First-principles data

According to r2SCAN, K on the Cs site in CsHg₂ (space group No. 227) (sublattice concentration 1/8) has a cell length a of 9.472 Å, a mean dopant-site bond length (CN = 16) of 3.889 Å and a lattice volume change on a per-atom basis of -1.859 %.
According to PBE+D3(BJ), As on the Te site in Hf₂SSe₂Te (space group No. 156) (sublattice concentration 1/4) has a cell length a of 3.603 Å, a c-axis length of 12.56 Å, a mean dopant-site bond length (CN = 3) of 2.717 Å and a lattice volume change on a per-atom basis of -2.185 %.
According to r2SCAN, Pt on the Ir site in A15 Mo₃Ir (12.5% Pt doping) has a cell length a of 4.976 Å, a mean dopant-site bond length (CN = 12) of 2.793 Å and a lattice volume change on a per-atom basis of 0.087 %.
At the PBE level, I on the Se site in rocksalt MgSe (space group No. 225) (sublattice concentration 1/27) shows a cell length a of 5.544 Å, a mean dopant-site bond length (CN = 6) of 2.996 Å and a lattice volume change on a per-atom basis of 1.931 %.
At the PBE+D3(BJ) level, As on the Se site in CdI2-type SnSe₂ (sublattice concentration 1/18) shows a cell length a of 3.885 Å, a c-axis length of 5.711 Å, a mean dopant-site bond length (CN = 3) of 2.753 Å and a lattice volume change on a per-atom basis of -2.524 %.
At the PBEsol level, Zn on the Al site (site 1 of 2) in Al₂TaNbO₈ (space group No. 8) (sublattice concentration 1/6) shows a cell length a of 12.30 Å, a b-axis length of 3.781 Å, a c-axis length of 6.483 Å, a mean dopant-site bond length (CN = 6) of 2.032 Å and a lattice volume change on a per-atom basis of 1.536 %.
According to PBEsol, Mg on the Sc site (site 1 of 2) in YSc₂InN₄ (space group No. 160) (-2.4% equibiaxial strain parallel to (0001), Mg doping level 25%) has a cell length a of 3.203 Å, a mean dopant-site bond length (CN = 6) of 2.275 Å and a lattice volume change on a per-atom basis of 0.064 %.
At the PBEsol level, As on the S site (site 1 of 2) in Ge₆S₂SeTe₃ (space group No. 1) (sublattice concentration 1/4) shows a cell length a of 3.975 Å, a b-axis length of 6.822 Å, a c-axis length of 10.88 Å, a mean dopant-site bond length (CN = 3) of 2.604 Å and a lattice volume change on a per-atom basis of -0.461 %.
According to PBE+D3(BJ), TaWMo₂S₈ (space group No. 25) has a cell length a of 3.192 Å, a b-axis length of 11.96 Å and a c-axis length of 5.532 Å.
At the PBE level, GaInAsSb (space group No. 160) shows a cell length a of 4.385 Å, a c-axis length of 21.68 Å, a ρ of 5.259 g/cm³, an average nearest-neighbor distance of 2.655 Å and a minimum interatomic distance of 2.630 Å.
At the PBEsol level, CdHgSTe (space group No. 156) ((0001) biaxial strain ε∥ = +0.8%, ordered-cell indexing) shows a cell length a of 4.408 Å and a c-axis length of 7.125 Å.
At the PBEsol level, Au substituting for Ru in RuPtCoAl3 (space group P4mm) (1 in 4) shows a cell length a of 3.009 Å, a c-axis length of 8.688 Å, a mean dopant-site bond length (CN = 14) of 2.787 Å and a lattice volume change on a per-atom basis of 1.541 %.
At the PBE+D3(BJ) level, Hg substituting for In (next to 1 In and 3 Se) in In2SeS (space group P-6m2) (6.25% Hg) shows a cell length a of 3.969 Å, a c-axis length of 16.00 Å, a mean dopant-site bond length (CN = 4) of 2.700 Å and a lattice volume change on a per-atom basis of -0.558 %.
At the r2SCAN level, IrCuAl₂ (space group No. 67) shows a cell length a of 5.069 Å, a b-axis length of 8.055 Å and a c-axis length of 5.206 Å. In the lab, it shows a = 5.065 Å (X-ray powder diffraction, on the paper's own axes).
At the PBE level, I substituting for S in Li2Mg3As2S (space group P4/mmm) (1 in 4) shows a cell length a of 3.932 Å, a c-axis length of 9.681 Å, a mean dopant-site bond length (CN = 6) of 2.912 Å and a lattice volume change on a per-atom basis of 3.183 %.
According to PBEsol, AuSn₂ (space group No. 225) has a cell length a of 6.678 Å, a ρ of 9.689 g/cm³, an average nearest-neighbor distance of 2.892 Å and a minimum interatomic distance of 2.892 Å. In the lab, AuSn2 (Pbca) shows a density of 10.168 g/cm³ (296.9 K, specific gravity of alloy at this composition).
At the PBEsol level, Ti on the Ta site in TaNb₂C₃ (space group No. 10) (sublattice concentration 1/4) shows a cell length a of 5.435 Å, a b-axis length of 3.138 Å, a c-axis length of 7.678 Å, a mean dopant-site bond length (CN = 6) of 2.198 Å and a lattice volume change on a per-atom basis of -0.711 %.
According to PBE, O on the N site (site 4 of 4) in Ta₃Nb₃C₂N₄ (space group No. 6) (25% O doping) has a cell length a of 5.215 Å, a b-axis length of 5.870 Å, a c-axis length of 5.315 Å, a mean dopant-site bond length (CN = 5) of 2.192 Å and a lattice volume change on a per-atom basis of 0.005 %.
According to PBEsol, Ba₂LaCu₂TlO₇ (space group No. 25) has a cell length a of 3.881 Å, a b-axis length of 12.51 Å and a c-axis length of 3.908 Å.
At the r2SCAN level, W on the Re site in Re₂RuB₂ (space group No. 127) (25% W doping) shows a cell length a of 5.490 Å, a c-axis length of 3.618 Å, a mean dopant-site bond length (CN = 15) of 2.653 Å and a lattice volume change on a per-atom basis of 0.868 %.
At the PBEsol level, Al on the Si site in β-Si₃N₄ (space group No. 176) (sublattice concentration 1/12) shows a cell length a of 7.683 Å, a c-axis length of 2.924 Å, a mean dopant-site bond length (CN = 4) of 1.833 Å and a lattice volume change on a per-atom basis of 1.611 %.
At the PBEsol level, LaNi₂Ge₂ (space group No. 139) shows a cell length a of 4.157 Å, a c-axis length of 9.770 Å, a ρ of 7.901 g/cm³, an average nearest-neighbor distance of 2.533 Å and a minimum interatomic distance of 2.365 Å. Experiment gives LaNi2Ge2 (I4/mmm) a = 4.186, c = 9.904 Å (ThCr2Si2-type body-centred tetragonal, 300 K, powder XRD).
At the LDA level, Cu on the Hg site (next to 2 Se and 2 Te) in Hg₄SSe₂Te (space group No. 38) (6.25% Cu doping) shows a cell length a of 4.261 Å, a b-axis length of 8.581 Å, a c-axis length of 12.21 Å, a mean dopant-site bond length (CN = 4) of 2.405 Å and a lattice volume change on a per-atom basis of -2.514 %.
According to PBEsol, Cu3Au-type TiZn₃ has a cell length a of 3.850 Å, a ρ of 7.098 g/cm³, an average nearest-neighbor distance of 2.723 Å and a minimum interatomic distance of 2.723 Å. As measured, it has a = 3.932 Å (Cu3Au type (L1_2), X-ray diffraction).
According to PBEsol, Ge on the P site (next to 4 Al) in GaAl₄P₅ (space group No. 82) (sublattice concentration 1/15) has a cell length a of 8.690 Å, a c-axis length of 5.459 Å, a mean dopant-site bond length (CN = 4) of 2.435 Å and a lattice volume change on a per-atom basis of 1.032 %.
According to r2SCAN, W₂MoGeSi₅ (space group No. 8) has a cell length a of 7.870 Å, a b-axis length of 4.567 Å and a c-axis length of 7.901 Å.
At the PBE level, In₂PAs (space group No. 156) shows a cell length a of 4.284 Å and a c-axis length of 7.043 Å.
According to PBE, MgZnSe₂ (space group No. 186) has a cell length a of 4.148 Å and a c-axis length of 13.56 Å.
According to PBEsol, Al on the Sb site in Pd₂InSb (space group No. 123) (25% Al doping) has a cell length a of 4.657 Å, a c-axis length of 3.235 Å, a mean dopant-site bond length (CN = 8) of 2.620 Å and a lattice volume change on a per-atom basis of -3.041 %.
At the PBE level, WMoSi₄ (space group No. 123) shows a cell length a of 3.223 Å and a c-axis length of 7.870 Å.
According to PBEsol, As on the Te site (site 3 of 3) in SnPtS₂Te₂ (space group No. 8) (sublattice concentration 1/8) has a cell length a of 13.29 Å, a b-axis length of 7.273 Å, a c-axis length of 7.767 Å, a mean dopant-site bond length (CN = 3) of 2.643 Å and a lattice volume change on a per-atom basis of -1.990 %.
At the PBE level, Cu on the Zn site (site 3 of 4) in MgZn₂O₃ (space group No. 156) (8.33% Cu doping) shows a cell length a of 3.290 Å, a c-axis length of 15.71 Å, a mean dopant-site bond length (CN = 4) of 2.015 Å and a lattice volume change on a per-atom basis of -0.015 %.